Computed values

Calculations on TiTaO4 (Cmc21) with PBE yield a cell parameter a of 3.695 angstrom, a lattice parameter b of 16.07 angstrom, a lattice parameter c of 5.138 angstrom, a theoretical density of 6.373 g/cc, a nearest-neighbor distance averaged over all atoms of 1.939 angstrom and a minimum distance from Ti to any other atom of 1.997 angstrom.
Calculations on In4TeSeS2 (P3m1) with PET-MAD-S 1.6+D3(BJ) (machine-learned potential) yield a formation energy of -0.63 eV per atom.
Calculations on FeCoO2 (P4/mmm) (+1.5% biaxial strain in the (001) plane) with LAK (remark: not the ground state) yield a magnetization M of 1.75 μB per atom.
With PBEsol, we obtain for Au₂MnSn (Fm3̄m) a theoretical density of 13.14 g/cc, a nearest-neighbor distance averaged over all atoms of 2.856 angstrom, a cell parameter a of 6.596 angstrom and a mean bond length between the Mn site and its 8 nearest neighbours of 2.856 angstrom.
With PBE, we obtain for KTiOSe (Pmm2) a cell parameter a of 3.564 angstrom, a lattice parameter b of 4.300 angstrom, a lattice parameter c of 6.331 angstrom, a theoretical density of 3.114 g/cc and a nearest-neighbor distance averaged over all atoms of 2.273 angstrom.
With r2SCAN, we obtain for Th2Sn (I4/mcm) a formation energy of -0.52 eV per atom.
Calculations on ordered Sn₀.₃₇₅Si₀.₁₂₅Ge₀.₅ (Amm2) with PBE yield a cell parameter a of 4.287 angstrom, a lattice parameter b of 8.584 angstrom, a lattice parameter c of 12.19 angstrom, a theoretical density of 4.994 g/cc, a nearest-neighbor distance averaged over all atoms of 2.567 angstrom and a minimum first-shell distance around Sn of 2.631 angstrom.
With r2SCAN+rVV10, we obtain for SrMgO₂ (P4/mmm) a mh* (harmonic average over directions) of 1.053 m0.
Calculations on a sheet of WMoTe₂S₂ (strained +4.8% along both in-plane axes) with r2SCAN yield a mean density of states in a window of roughly ±0.2 eV centred on EF of 0.293 states/eV per atom.
With PBEsol, we obtain for InScN2 (P3m1) (+2% uniaxial strain along [1-100]) (remark: without LO-TO splitting) a highest optical phonon frequency at Γ of 553 cm^-1.
With PBE0@PBE, we obtain for ordered Hf₀.₇₅Zr₀.₂₅O₂ (P4̄m2) (ε_biax = +1.6% in the (100) plane) a theoretical band gap of 7.05 eV.
With PET-OMAD-S (machine-learned potential), we obtain for LuInAl₂As₄ (P4/mmm) an arithmetic mean of the Voigt and Reuss shear moduli of 27.07 GPa, an E_Hill of 72.58 GPa, an elastic stiffness coefficient c11 of 117.7 GPa, an elastic stiffness coefficient c12 of 72.57 GPa, an elastic stiffness coefficient c13 of 37.21 GPa and an elastic stiffness coefficient c33 of 153.4 GPa.
With LAK, we obtain for Pb₂Si₃C₅ (C2) a mh* (harmonic average over directions) of 0.574 m0.
With PBEsol, we obtain for delta′-NbN (P63/mmc) an elastic stiffness coefficient c13 of 168.7 GPa, an elastic stiffness coefficient c33 of 805.3 GPa, an elastic stiffness coefficient c44 of 276.4 GPa, a νH of 0.259, a speed of sound (longitudinal, polycrystalline) of 8.371 km/s and a transverse sound velocity vt of the polycrystalline aggregate of 4.775 km/s. As measured, NbN (hexagonal epsilon-NbN, P63/mmc) has a Poisson's ratio of 0.272 (ceramic, 300 K, ultrasonic interferometry), a longitudinal speed of sound of 8.77 km/s (ceramic, 300 K, ultrasonic interferometry) and a transverse speed of sound of 4.91 km/s (ceramic, 300 K, ultrasonic interferometry).
Calculations on HfZr₄WN₆ (Pm) with LDA (remark: doubtful: it includes the strain energy of another functional's geometry) yield a formation energy of -1.88 eV per atom.
With PBE+D3(BJ), we obtain for PdS2 (Pbca) a mean density of states in a window of roughly ±0.4 eV centred on EF of 0.212 states/eV per atom.